Computed values

| Crystal | Space group | Case | Functional | Volume [Å³/atom] | experiment |
|---|---|---|---|---|---|
| tetragonal zircon BiVO4 | I4_1/amd, #141 | +4.5% uniaxial strain along [001] | PET-OMAD-S (machine-learned potential) | 14 | unstrained BiVO4 (I41/amd): volume 14.63 Å³/atom (diffraction) |
| InGa2As3 | P6_3mc, #186 | - | N12 | 24 | - |
| rock salt InN | - | - | optB88-vdW | 13 | InN (P63mc): volume 15.39 Å³/atom (diffraction) |
| MgHfO3 | R3c | - | SevenNet-l3i5 (machine-learned potential) | 12 | - |
| TiNb2Mo | Fm-3m | - | OFR2 | 17 | - |
| MgHgO2 | R-3m, #166 | +1% uniaxial strain along [1-100] | SCAN+rVV10 | 13 | - |
| sphalerite ZnSe | - | +3% uniaxial strain along [110] | Stillinger-Weber (force field) | 23 | unstrained ZnSe (F-43m): volume 22.55 Å³/atom (diffraction) |
| Y8Si5C | I-4 | +2.4% biaxial strain in the (001) plane | r²SCAN | 24 | - |
| Zr5NbN6 | P-6m2 | - | r²SCAN | 12 | - |
| CrB-type YGe | - | -1.2% uniaxial strain along [100] | r²SCAN | 23 | - |
| InGa4P3Sb2 | R3m, #160 | - | HISS | 24 | - |
| YInS3 | Cm, #8 | - | BEEF-vdW | 27 | - |
| Sc2InGaN4 | R3m | +1.6% uniaxial strain along [0001] | SCAN+rVV10 | 11 | - |
| CdHg5Se2Te4 | Cm | at 1 GPa | HSE06 | 33 | - |
| Sn2Si3C3 | Pm, #6 | - | PET-MAD-S 1.6 (machine-learned potential) | 16 | - |
| Rh4NiAu | P4/mmm, #123 | - | LDA | 13 | - |